Calculations on Sn$_{3}$CdSe$_{4}$ [P4/mmm, No. 123] with r2SCAN meta-GGA (remark: without LO-TO splitting) yield a highest-frequency Γ mode without LO–TO splitting of 148 1/cm. Calculations on CuAgF$_{6}$ [P312, No. 149] (+1.2% shear strain between [11-20] and [1-100]) with LDA+U yield a net spin moment of 0.00 Bohr magnetons per atom. Calculations on WSnS$_{4}$ [P2/m, No. 10] with optB88-vdW yield a formation energy from the elements of -0.58 eV atom⁻¹. With vdW-DF2, we obtain for IrMo$_{2}$ [I4/mmm, No. 139] a volume of 16.5 A^3/atom. Calculations on GaIrLaN [P4/nmm, No. 129] (on the lattice of LaPtGaN) with r2SCAN meta-GGA yield a phonon resistivity ρ$_{ph}$ perpendicular to c at room temperature of 52.72 μΩ-cm, a phonon-limited resistivity along the c axis at room temperature of 198.1 μΩ-cm, an electron-phonon coupling constant λ of 0.777 and an electron mean free path (EMFP) at room temperature of 3.430 nm. With LAK, we obtain for Cu$_{2}$SrP$_{4}$ [I4/mmm, No. 139] (remark: doubtful: it includes the strain energy of another functional's geometry) a formation energy from the elements of -0.40 eV atom⁻¹. Calculations on Ru2Si [Fm-3m] (at 4 GPa) with optB88-vdW yield an average DOS within approximately ±0.2 eV of the Fermi level of 1.116 states/eV per atom and a mean Fermi velocity ⟨v$_{F}$⟩ of 4.877 10⁵ m/s. Calculations on SnHgCu$_{2}$Se$_{3}$Te [Cm, No. 8] (-1.5% biaxial strain in the (010) plane) with MS-PBEl yield an average DOS within approximately ±0.2 eV of the Fermi level of 0.081 states/eV per atom. Calculations on TiGeO$_{4}$ [F$\bar{4}$3m, No. 216] with GGA-PBEsol yield a highest zone-center phonon frequency of the computed cell of 1028 1/cm. Calculations on ordered Sc$_{0.5}$Al$_{0.5}$N [P3m1, No. 156] with RS-DDH yield a calculated energy gap of 4.54 eV. With r²SCAN+rVV10, we obtain for MoNbSeTe$_{3}$ [P3m1, No. 156] a volume of 25.4 A^3/atom. Calculations on YLuV2Se8 [I-4] with BLYP yield a volume of 26.7 A^3/atom. With AM05, we obtain for Cu$_{7}$FeCo$_{2}$ [Pm, No. 6] (remark: doubtful: it includes the strain energy of another functional's geometry) a formation energy referenced to the R$\bar{3}$m phases of CoCu$_{4}$ and CoFe$_{4}$ of 11.11 meV per atom. With SevenNet-l3i5 (machine-learned potential), we obtain for ZnAg$_{2}$CdBa [F222, No. 22] a lowest ω$_{opt}$(Γ) (< 0 if imaginary) of 38.31 1/cm. Calculations on WNbC2 [Pmm2] (on the lattice of WMoC2) with HSE06 hybrid DFT (remark: without LO-TO splitting) yield a highest-frequency Γ mode without LO–TO splitting of 708 1/cm. With WC, we obtain for LiLuC2O6 [R-3] a m$_{h}$* (harmonic average over directions) of 2.109 m_0. Calculations on Bi$_{2}$Al$_{3}$AgTe$_{2}$ [P$\bar{4}$m2, No. 115] with r2SCAN meta-GGA yield an effective mass of electrons of 0.05 m_0. With Stillinger-Weber (force field), we obtain for Cd5STe4 [I-4] (remark: without LO-TO splitting) a highest-frequency Γ mode without LO–TO splitting of 335 1/cm. Calculations on ordered Ba$_{0.25}$Sr$_{0.25}$Ca$_{0.5}$AuZn [C2/m, No. 12] with r2SCAN meta-GGA yield an incompressibility of 53 GPa. With GGA-PBEsol, we obtain for TeO3 [R-3c] (at 6 GPa) (remark: doubtful: two programs disagree under PBEsol) a calculated energy gap of 1.51 eV. As measured, TeO3 (VF3-type rhombohedral (phase I, beta-TeO3), R-3c) at ambient pressure has a band gap of 3.25 eV (powder). With PET-OMat-S (machine-learned potential), we obtain for Rb2Ag2HfS4 [C222] an incompressibility of 21 GPa. Calculations on Heusler TiMnCo$_{2}$ with r²SCAN+rVV10 (remark: doubtful) yield a volume of 12.4 A^3/atom. With MACE-MPA-0 (machine-learned potential), we obtain for SiSn [P-6m2] (-0.8% biaxial strain in the (0001) plane) a volume of 27.3 A^3/atom. Calculations on BSCl [P2$_{1}$/m, No. 11] with r²SCAN+D3(BJ) yield a lowest ω$_{opt}$(Γ) (< 0 if imaginary) of 82.81 1/cm. Calculations on VBaN$_{3}$ [Cmcm, No. 63] with HSE06 hybrid DFT yield a lowest ω$_{opt}$(Γ) (< 0 if imaginary) of -405.1 1/cm. Calculations on B$_{7}$N$_{4}$P$_{3}$ [I$\bar{4}$m2, No. 119] (at 3 GPa) with PET-OMAD-S (machine-learned potential) yield a direction-averaged lattice contribution to the thermal conductivity at room temperature of 129.1 W/(m·K), a lattice thermal conductivity perpendicular to the c axis at room temperature of 156.1 W/(m·K) and a direction-averaged lattice contribution to the thermal conductivity at room temperature with every element isotopically pure of 141.3 W/(m·K). With GGA-PBEsol, we obtain for CrV$_{3}$B$_{2}$ [Fmm2, No. 42] an average DOS within approximately ±0.4 eV of the Fermi level of 0.651 states/eV per atom and a highest zone-center phonon frequency of the computed cell of 658.8 1/cm. Calculations on BaLiAs [P4/nmm, No. 129] with GGA-PBEsol yield an elastic stiffness c44 of 18.45 GPa, an isotropic Poisson ratio (VRH) of 0.244, a polycrystalline longitudinal elastic wave velocity v$_{l}$ of 3.747 km s⁻¹, a transverse elastic wave velocity in the polycrystal of 2.181 km s⁻¹ and a θ$_{D}$^el of 245.0 K. With r2SCAN meta-GGA, we obtain for Ag$_{2}$MgGeSe$_{4}$ [I$\bar{4}$, No. 82] a volume of 25.8 A^3/atom. With PET-OMat-S (machine-learned potential), we obtain for Ir$_{3}$Sc$_{2}$Ca [P4/mmm, No. 123] a volume of 17.9 A^3/atom. Calculations on PtV [P4/mmm, No. 123] (+1.5% biaxial strain in the (100) plane) with HSE12s yield a volume of 14.1 A^3/atom. Measurements on unstrained PtV (P4/mmm) find a volume of 14.08 Å³/atom (diffraction). With GGA-PBEsol, we obtain for ordered AlP$_{0.6}$As$_{0.4}$ [Imm2, No. 44] a formation energy from the elements of -0.52 eV atom⁻¹.